Computed values

GGA-PBEsol gives the (010) surface of HfO2 (Pca21) (10.1 Å film) a computed direct gap E_g,dir of 3.558 eV. As measured, bulk HfO2 (monoclinic, P21/c) has a smallest direct gap of 5.61 eV (powder, 300 K, diffuse reflectance).